DFT results

monoclinic TaVS5 in Pm; DFT (LDA); near-Fermi-level density of states (DOS, window half-width ≈ 0.2 eV): 0.487 states/eV per atom
HgZnTe2 in P-4m2; Stillinger-Weber (force field); atomic volume: 30.9 Å^3/atom
monoclinic Ge4SSe2Te in Pm, +0.5% uniaxial deformation along [010]; rev-vdW-DF2 (remark: doubtful); electron band mass: 0.24 m_e
SiSn in Pm-3m; WC (remark: doubtful); near-Fermi-level density of states (DOS, window half-width ≈ 0.2 eV): 0.535 states/eV per atom
hexagonal tungsten phosphide in P63/mmc; MACE-MPA-0 (machine-learned potential); atomic volume: 14.2 Å^3/atom; vs experimental value: WP (Pnma): volume 14.39 Å³/atom (diffraction)
orthorhombic BaPbHf2O6 in Pmm2, +1.6% uniaxial deformation along [001]; HSE06@PBE; calculated lowest direct bandgap: 5.066 eV
monoclinic Hf3ZrS5Se3 in Cm, under biaxial strain of +0.5% in the (100) plane; r2SCAN+D3(BJ); electron band mass: 0.60 m_e
rhombohedral InBP2 in R3m; PET-OMAD-S (machine-learned potential); atomic volume: 17.8 Å^3/atom
trigonal Al3PAs2 in P3m1, fixed Ga3PAs2 cell; GFN1-xTB (tight binding) (remark: without LO-TO splitting); ω_max(Γ): 356 1/cm
In2GaAlSb4 in P3m1; DFT (r2SCAN); lowest zone-center optical phonon frequency (negative if imaginary): 27.66 1/cm
tetragonal Zn5S2Se3 in I-4m2; Stillinger-Weber (force field); atomic volume: 21.7 Å^3/atom
cubic niobium carbide; AM05; bulk modulus: 319 GPa; vs experimental value: bulk modulus 281 GPa (powder, synchrotron X-ray diffraction in a diamond anvil cell to 38 GPa)
trigonal Sr3In3Si2TaO14 in P321; SevenNet-l3i5+D3(BJ) (machine-learned potential) (remark: without LO-TO splitting); ω_max(Γ): 931 1/cm
orthorhombic InGaBSb3 in Imm2; DFT (PBEsol); atomic volume: 26.5 Å^3/atom
δ′-niobium nitride in P63/mmc; DFT (PBEsol); near-Fermi-level density of states (DOS, window half-width ≈ 0.2 eV): 0.202 states/eV per atom; ΔE relative to the B1 phase: -154.7 meV per atom
vacancy-ordered double perovskite cesium hexachlorotitanate; hybrid DFT (HSE06); calculated E_g: 3.64 eV; vs experimental value: Cs2TiCl6 (Fm-3m): optical gap 2.54 eV (film, optical absorption onset)
TaVO5 in I4mm; TPSS; calculated E_g: 0.22 eV
monoclinic In3Cu5O4 in Pm; DFT (PBE); near-Fermi-level density of states (DOS, window half-width ≈ 0.4 eV): 0.116 states/eV per atom
trigonal indium(III) telluride in P3m1; PBE+D3(BJ); near-Fermi-level density of states (DOS, window half-width ≈ 0.2 eV): 0.359 states/eV per atom; total-energy difference E − E_Imm2: 213.0 meV per atom
WC-type molybdenum phosphide, under biaxial strain of +3.6% in the (0001) plane; DFT (PBEsol); atomic volume: 14.8 Å^3/atom; vs experimental value: unstrained MoP (P-6m2): volume 14.35 Å³/atom (diffraction)
tetragonal Pb2SnTiO6 in P4/mmm; RPBE; calculated lowest direct bandgap: 2.187 eV
Ca2TiSnO6 in P4/mmm; CHGNet 0.3.0 (machine-learned potential); atomic volume: 12.6 Å^3/atom
rhombohedral Mg4Zn3O7 in R-3m, +3% uniaxial deformation along [1-100]; DFT (PBEsol); atomic volume: 9.7 Å^3/atom
monoclinic CrMoCN in Cm; MACE-MPA-0 (machine-learned potential); Debye characteristic temperature from elastic data: 541.8 K
hexagonal HCdOBr in P63mc; MACE-MPA-0 (machine-learned potential); atomic volume: 17.4 Å^3/atom
orthorhombic Hf3CoPd2Ge3 in Amm2; SevenNet-0 (machine-learned potential); G_H: 37.16 GPa; VRH Young's modulus: 103.0 GPa
tetragonal Hg2CrO4 in I4/mmm; DFT (PBE); a-axis lattice constant: 3.571 angstrom; lattice constant c: 14.33 angstrom; mass density: 9.401 g/cm^3; mean nearest-neighbor separation: 2.079 angstrom
hexagonal HfSiC2 in P63mc; PET-OMAD-S (machine-learned potential); bulk modulus: 165 GPa
orthorhombic NiHgO4 in Amm2; rev-vdW-DF2; atomic volume: 11.1 Å^3/atom
orthorhombic KLaZr2O6 in Pmm2; PBE+U (remark: doubtful); electron band mass: 0.65 m_e
tetragonal ZrNbN2 in P4/mmm, under biaxial strain of -3.6% in the (110) plane; DFT (PBEsol); near-Fermi-level density of states (DOS, window half-width ≈ 0.2 eV): 0.405 states/eV per atom; mean Fermi speed: 8.623 10⁵ m/s
Ge3Si3N8 in Pm, +0.8% biaxial strain in the (010) plane; HSE06@PBE; calculated lowest direct bandgap: 4.732 eV